Calculated properties

Formula, Space group, Functional, Result, measured
Mg8GeSi3O16, Cm, AFQMC on the volume (with the RPA's size correction), bulk modulus K calculated with AFQMC 166 GPa; AFQMC equilibrium volume 9.81 Å³/atom; relative AFQMC correction to the equilibrium volume 0.4 %, -
AgCs₂F₆Sc, Fm-3m, AFQMC on the volume (with the RPA's size correction and r²SCAN's curve), bulk modulus K calculated with AFQMC 51 GPa; AFQMC equilibrium volume 17.78 Å³/atom, -
AlB₂O₆Y, P6₃/m, AFQMC on the volume (with the RPA's size correction), bulk modulus K calculated with AFQMC 176 GPa; AFQMC equilibrium volume 9.77 Å³/atom; relative AFQMC correction to the equilibrium volume 0.0 %, -
Fr₂Te, P6₃/mmc, AFQMC on the volume (with the RPA's size correction), bulk modulus K calculated with AFQMC 14 GPa; AFQMC equilibrium volume 49.36 Å³/atom; relative AFQMC correction to the equilibrium volume -0.5 %, -
In₂MoO₆, P4₂/mnm, AFQMC on the volume (with the RPA's size correction), bulk modulus K calculated with AFQMC 183 GPa; AFQMC equilibrium volume 12.23 Å³/atom; relative AFQMC correction to the equilibrium volume -0.6 %, -
Be2AlPN4, Pmn21, AFQMC on the volume (with the RPA's size correction), bulk modulus K calculated with AFQMC 223 GPa; AFQMC equilibrium volume 8.43 Å³/atom; relative AFQMC correction to the equilibrium volume 0.5 %, -
cubic dimagnesium germanide, -, AFQMC on the volume (with the RPA's size correction and r²SCAN's curve), bulk modulus K calculated with AFQMC 58 GPa; AFQMC equilibrium volume 21.45 Å³/atom, "bulk modulus 54.6 GPa (single crystal, from measured single-crystal elastic constants)"
cubic calcium zirconium hexafluoride, -, AFQMC on the volume (with the RPA's size correction), bulk modulus K calculated with AFQMC 62 GPa; AFQMC equilibrium volume 19.31 Å³/atom; relative AFQMC correction to the equilibrium volume -0.6 %, bulk modulus 37 GPa (300 K)